Simulation summary

At the r2SCAN+rVV10 level, ZnNi2MoP3 (space group Pm) shows an energy above the convex hull of competing phases of 70 meV per atom, a cohesion energy of 4.48 eV per atom and a density of states at the Fermi level of 0.35 per eV per atom. According to r²SCAN, MnFe (space group R-3m) has a formation energy from the elements of 0.14 eV per atom. According to r²SCAN, Nb14CrN15 (space group P-62m) has a computed band gap E_g of 0.00 eV. According to r²SCAN, In5Ru2Mg3 (space group R-3m) has a formation energy from the elements of -0.16 eV per atom. At the r²SCAN level, Mo2C (dimolybdenum carbide) (space group Pnnm) shows a D_calc of 9.11 g/cm³, a cohesion energy of 6.42 eV per atom and a density of states at the Fermi level of 0.559 per eV per atom. In the lab, Mo2C (cph (L'_3), P63/mmc) shows a density of 9.18 g/cm³ (293 K). In the lab, Mo2C (β, hexagonal, P63/mmc) shows a cohesive energy of 7.18 eV per atom (atomization energy from thermochemical data at 298 K). According to r2SCAN+U+rVV10, CuNi2O4 (space group P-1) has a magnetic moment of 0.00 μB/atom. According to LDA+U, by the generalised Bloch theorem, NbFeAgLiO5 (space group C2) has an E(lowest collinear) − E(spin spiral) via the generalized Bloch theorem of 13.4 meV per magnetic atom and a spin-spiral wavelength λ (generalised Bloch theorem) of 14 Å. According to r²SCAN, Sr3Y2P4 (space group Pnnm) has a computed band gap E_g of 1.55 eV. At the HSE06 level, V3(PO4)2 (vanadium(II) phosphate) (space group Cmce) shows a volume of 10.3 Å3/atom. At the r2SCAN+rVV10 level, NiBSb2 (space group Cmcm) shows a volume of 18.0 Å3/atom. At the r²SCAN level, a (51-1) slab of Al2AuPd8 (space group C2/m) shows a vacuum work function of 4.94 eV. At the r²SCAN level, ScLaSr3N4 (space group P2_1/c) shows a volume of 19.4 Å3/atom. According to r²SCAN, Mn2Ca2As2PH (space group Cmcm) has a largest atomic magnetic moment of 4.03 Bohr magnetons, a μ_0M of 0.00 T and an E(lowest non-FM order) − E(FM) of -326 meV per magnetic atom. At the r2SCAN+rVV10 level, GdBrCl (space group R3m) shows a formation energy from the elements of -2.19 eV per atom. At the r2SCAN+rVV10 level, MoCdTe2 (space group Cm) shows a magnetic moment of 0.00 μB/atom. According to r²SCAN, Pt3Ge5 (space group P4/mmm) has a volume of 18.2 Å3/atom. At the r2SCAN+rVV10 level, MoAl2GaTe6 (space group P1) shows a formation energy from the elements of -0.40 eV per atom. According to r²SCAN, MoTiZn2N4 (space group Pc) has a formation energy from the elements of -0.58 eV per atom. At the r²SCAN level, Nb2Sr2O5 (space group P4/mmm) shows a formation energy from the elements of -2.86 eV per atom. According to r²SCAN, InRuCa3P4 (space group P-4m2) has a computed band gap E_g of 0.00 eV. At the r²SCAN level, CoGe (cobalt monogermanide) (space group Pnma) shows a computed direct band gap of 0.21 eV. According to r²SCAN, the (100) surface of K2Nb5O9 (space group P4/mmm) has a surface energy per unit area of 1.13 J m⁻². According to r2SCAN+rVV10, V2PtTe3 (space group Cm) has a magnetic moment of 0.00 μB/atom. At the r²SCAN level, CuNiV2 (space group Pm) shows a formation energy from the elements of -0.10 eV per atom. At the r2SCAN+rVV10 level, Cu5InTe4 (space group P4/mmm) shows a formation energy from the elements of 0.04 eV per atom. According to r²SCAN, GaCo4Mn2 (space group R-3m) has a volume of 11.8 Å3/atom. At the r²SCAN level, MoZn3O6 (space group C2) shows a K_0 of 129 GPa. According to r2SCAN+rVV10, α-Bi2Rh has a volume of 24.4 Å3/atom. Measurements on it find a volume of 24.14 Å³/atom (diffraction). According to r²SCAN, BaO6 (space group C2/c) has a shear modulus of elasticity of 9 GPa and a Young's modulus of 25 GPa. At the r²SCAN level, SnGe5Si (space group I-4) shows a formation energy from the elements of 0.03 eV per atom. At the r²SCAN level, Mn3GeC (space group I4/mcm) shows a formation energy from the elements of -0.12 eV per atom. At the r²SCAN level, VSi19CN29H10 (space group P1) shows a formation energy from the elements of -1.00 eV per atom.